| Compound | Symmetry | System | Theory | Remark | Result | measured |
|---|---|---|---|---|---|---|
| CuIn3Sb2Te2 | No. 115 | - | DFT (r2SCAN) | - | formation enthalpy -0.30 eV per atom | - |
| V4N | No. 221 | - | MACE-MPA-0 (machine-learned potential) | - | GH 32.38 GPa; modulus of elasticity (Hill average) 92.08 GPa; stiffness matrix element C11 257.3 GPa; stiffness matrix element C12 166.4 GPa; stiffness matrix element C44 25.74 GPa; Hill-averaged Poisson ratio 0.422 | - |
| Hf2MoSiC4 | No. 156 | P3m1 ordering, 10% unlike pairs | SOGGA11 | doubtful: it includes the strain energy of another functional's geometry | energy measured from that of the P3m1 ordering with an unlike-pair fraction of 40% 2.459 meV/atom | - |
| Nb4Mo8IrRh3 | No. 8 | biaxial ε∥ = -1.5%, (001) plane | DFT (r2SCAN) | - | electronic DOS in a window of about ±0.4 eV centered on the Fermi energy 1.008 states/eV per atom; E_strain 12.07 meV/atom; mean in-plane stress (negative in compression) -8.355 GPa | - |
| GdSc2ZnN | P4/mmm | at 10 GPa | TM | - | net magnetic moment μ 1.49 μB/atom | - |
| FeCo2Se4 | No. 12 | - | DFT (r2SCAN) | - | net magnetic moment μ 0.49 μB/atom | - |
| MgZnO2 | No. 122 | biaxial ε∥ = -0.75%, (001) plane | DFT-LDA | - | me* 0.27 m₀ | - |
| La6Co2Pd | P-31m | - | DFT (PBEsol) | - | formation enthalpy -0.16 eV per atom | - |
| Zr2ScRh3 | No. 71 | - | PET-OMat-S (machine-learned potential) | - | average volume per atom 17.9 Å³/atom | - |
| La4SbP2Te | No. 10 | - | DFT (PBEsol) | - | softest optical mode frequency at q = 0 (negative if unstable) 71.58 cm-1 | - |
| CaAgTe2 | No. 123 | - | r²SCAN-L | - | formation enthalpy -0.85 eV per atom | - |
| Hf2SnSSe5 | No. 156 | biaxial ε∥ = +1%, (0001) plane | DFT-LDA | - | hole effective mass (harmonic mean over directions) 0.259 m₀ | - |
| WS2 | No. 187 | at a pressure of 4.5 GPa | r²SCAN+rVV10 | - | me* 0.54 m₀ | - |
| La4Sc3InO12 | No. 2 | - | DFT (PBEsol) | - | calculated bandgap 4.05 eV | - |
| Pd2PtSn4 | No. 12 | - | DFT (r2SCAN) | - | electronic DOS in a window of about ±0.2 eV centered on the Fermi energy 0.362 states/eV per atom | - |
| TiNbN | No. 129 | - | DFT (PBEsol) | - | formation enthalpy -1.24 eV per atom | - |
| BaInVF6 | P312 | - | optPBE-vdW | - | maximum local spin moment 1.829 μB | - |
| SbS | No. 216 | - | DFT-LDA | - | electronic DOS in a window of about ±0.2 eV centered on the Fermi energy 0.636 states/eV per atom; Fermi velocity averaged over the Fermi surface 6.845 10⁵ m/s; energy per atom referenced to the P-3m1 structure 534.8 meV/atom | - |
| FePdSb | P4/nmm | spins up-down-up-down | HSE12 | - | electronic DOS in a window of about ±0.4 eV centered on the Fermi energy 0.279 states/eV per atom; maximum local spin moment 3.298 μB | - |
| LuAg4 | No. 87 | - | r²SCAN+rVV10 | - | average volume per atom 18.3 Å³/atom | volume = 18.50 Å³/atom (diffraction) |
| InS | No. 139 | - | hybrid DFT (HSE06) | - | average volume per atom 22.2 Å³/atom | InS (Pnnm): volume = 23.29 Å³/atom (diffraction) |
| PtTe2 | P63/mmc | - | rev-vdW-DF2 | - | average volume per atom 25.8 Å³/atom | PtTe2 (P-3m1): volume = 24.43 Å³/atom (diffraction) |
| AlSeCl | No. 59 | - | MACE-MPA-0+D3(BJ) (machine-learned potential) | - | formation enthalpy -1.20 eV per atom | - |
| La2Co4MgZn | No. 38 | - | DFT (PBEsol) | - | electronic DOS in a window of about ±0.2 eV centered on the Fermi energy 0.953 states/eV per atom; spin polarisation of the electronic states near the Fermi level -30.01 %; maximum local spin moment 1.203 μB | - |
| Co3Si | No. 225 | - | DFT (PBEsol) | - | calculated bandgap 0.00 eV | Co3Si (phase not stated): band gap = 0 eV (metallic, no gap) |
| ZnSiO3 | R32 | - | DFT (PBEsol) | - | me* 0.32 m₀ | - |
| BaV4O6 | No. 123 | - | SCAN+rVV10 | - | electronic DOS in a window of about ±0.4 eV centered on the Fermi energy 0.363 states/eV per atom | - |
| Pd6AuAg | P4/mmm | on the lattice of Pd6AuCu | PBEsol+DMFT | - | largest persistent d-electron local moment in the paramagnet 0.103 μB; max. instantaneous d moment 0.699 μB; effective mass enhancement 1.183 | - |
| CuAu-ordered InGaP2 | P-4m2 | -2.4% biaxial strain in the (001) plane | PBEsol+D3(BJ) | - | calculated Eg (direct) 1.049 eV | unstrained InGaP2 (alloy, F-43m): band gap = 1.9 eV (295 K) |
| AgAlHfSe4 | No. 82 | - | SCAN+rVV10 | - | hole effective mass (harmonic mean over directions) 1.255 m₀ | - |
| C3H5NTe2 | No. 2 | - | rVV10 | doubtful | hole effective mass (harmonic mean over directions) 2.162 m₀ | - |
| CaCoF6 | No. 166 | - | PET-OMat-S (machine-learned potential) | - | stiffness matrix element C11 24.49 GPa; stiffness matrix element C12 78.17 GPa; stiffness matrix element C13 52.75 GPa; stiffness matrix element C33 149.0 GPa; stiffness matrix element C44 13.70 GPa | - |